PW91 run on B1 strontium telluride(110) surface, 9.4 Å film finished: CBM depth below vacuum = 2.59 eV [observed: SrTe (Fm-3m): electron affinity 2.4 eV (temperature dependence of conductivity and thermionic emission)]
HSE06@PBE run on LiF (Fm-3m), (110) surface, 21.3 Å film finished: CBM depth below vacuum = 0.93 eV [observed: LiF (Fm-3m): electron affinity 1 eV (nanostructure, 15 nm nanocrystalline film on Si(001), not epitaxial, (e)]
DFT (PBEsol) run on Na2PS3(110) surface (C2/m, no. 12), 16.7 Å film finished: CBM depth below vacuum = 2.22 eV
DFT (PBE) run on ordered GaAs0.2Sb0.8(100) surface (I-4m2, no. 119), 6.5 Å film finished: CBM depth below vacuum = 4.49 eV
PBE+D3(BJ) run on ordered In0.5Ga0.5N(11-20) surface (P3m1, no. 156), 8.4 Å film finished: CBM depth below vacuum = 4.42 eV
DFT (PBEsol) run on Pb3SeTe2(10-10) surface (P-3m1, no. 164), 15.5 Å film finished: CBM depth below vacuum = 4.04 eV
HSE06@PBE run on NaBiS2 (R-3m), (11-20) surface, 6.0 Å film finished: CBM depth below vacuum = 3.82 eV
DFT (PBE) run on BaSrZn2O2S2 (Amm2), (010) surface, 5.8 Å film finished: CBM depth below vacuum = 2.07 eV
DFT (PBEsol) run on rutile-type zirconium dioxide(001) surface, 8.1 Å film finished: CBM depth below vacuum = 2.15 eV [observed: ZrO2 (phase not stated): electron affinity 2.5 eV]
DFT (PBE) run on GaAl2PAs2(010) surface (Imm2, no. 44), 6.0 Å film finished: CBM depth below vacuum = 4.86 eV
r²SCAN+D3(BJ) run on arsenic tritelluride (C2/m, no. 12), 2D sheet, 4 layers finished: CBM depth below vacuum = 4.33 eV
HSE06@PBE run on InS (P63/mmc), sheet, 4 layers finished: CBM depth below vacuum = 4.60 eV